Calculated properties

monoclinic RhRu2Sb3S3 (#7) / PBE / E_f: -0.4 eV atom⁻¹
monoclinic potassium tin iridium sulfide KSn2IrS6 (#12) / r2SCAN / E_f: -0.8 eV atom⁻¹
orthorhombic CaAuIn2 intermetallic (#63) / r2SCAN / E_f: -0.6 eV atom⁻¹
monoclinic lithium scandium bromide LiScBr4 (#13) / r2SCAN+rVV10 / E_f: -1.9 eV atom⁻¹
rhombohedral magnesium iron germanide MgFe6Ge4 (#166) / PBE / E_f: -0.1 eV atom⁻¹
orthorhombic NiMnO2F2 (#65) / r2SCAN+rVV10 / E_f: -2.1 eV atom⁻¹
monoclinic LiAsSe2 (#9) / r2SCAN+D4 / E_f: -0.6 eV atom⁻¹
MgWTe2Cl2 (P3m1) / r2SCAN+rVV10 / E_f: -1.1 eV atom⁻¹
monoclinic lithium lanthanum bismuth oxide LiLa2BiO6 (#14) / PBE / E_f: -2.3 eV atom⁻¹
hexagonal manganese iron phosphide Mn4FeP3 (#182) / PBE / E_f: -0.4 eV atom⁻¹
FeVTe (F-43m) / PBEsol / E_f: -0.1 eV atom⁻¹
cubic iridium silicide IrSi (#198) / r2SCAN / E_f: -0.6 eV atom⁻¹ [experiment: IrSi (Pnma): formation enthalpy = -127.6 kJ/mol (powder, high-temperature mixing calorimetry)]
GdPd2Al (Pnma) / r2SCAN / E_f: -0.9 eV atom⁻¹
tetragonal rubidium tin oxide Rb4SnO4 (#114) / PBE / E_f: -1.4 eV atom⁻¹
tetragonal TaOF3 (#82) / r2SCAN / E_f: -3.4 eV atom⁻¹
orthorhombic sodium aluminum fluoride Na5Al4F17 (#71) / r2SCAN / E_f: -3.5 eV atom⁻¹
orthorhombic cesium silver niobium selenide Cs2AgNbSe4 (#70) / r2SCAN+rVV10 / E_f: -1.1 eV atom⁻¹
monoclinic yttrium molybdenum oxide Y5Mo2O12 (#12) / PBE / E_f: -3.1 eV atom⁻¹
monoclinic RbHgSbSe3 (#14) / r2SCAN+rVV10 / E_f: -0.6 eV atom⁻¹
RhPtZn2 (Fm-3m) / PBE / E_f: -0.5 eV atom⁻¹
monoclinic magnesium vanadium fluoride MgV2F6 (#4) / r2SCAN+U / E_f: -3.2 eV atom⁻¹
tetragonal lithium yttrium nickel silicide Li3YNiSi2 (#129) / PBE / E_f: -0.5 eV atom⁻¹
monoclinic bismuth nickel oxide Bi2Ni5O12 (#12) / r2SCAN+rVV10 / E_f: -1.1 eV atom⁻¹
cubic lanthanum copper hafnium oxide LaCu3Hf4O12 (#204) / r2SCAN / E_f: -2.9 eV atom⁻¹
cubic MgTaRh2 intermetallic (#225) / PBE / E_f: -0.6 eV atom⁻¹
hexagonal RbPd3Pb2 intermetallic (#191) / r2SCAN / E_f: -0.3 eV atom⁻¹
trigonal potassium bismuth fluoride KBiF6 (#163) / LDA / E_f: -2.3 eV atom⁻¹
rhombohedral lithium thallium oxide Li5TlO3 (#160) / r2SCANh / E_f: -1.7 eV atom⁻¹
tetragonal GdRh2B2C (#139) / r2SCAN / E_f: -0.7 eV atom⁻¹
orthorhombic LaCuGa intermetallic (#62) / r2SCAN+rVV10 / E_f: -0.5 eV atom⁻¹
monoclinic Cd4SnBi7 intermetallic (#3) / r2SCAN / E_f: 0.1 eV atom⁻¹
Li6NH3 (R-3) / PBE / E_f: -0.3 eV atom⁻¹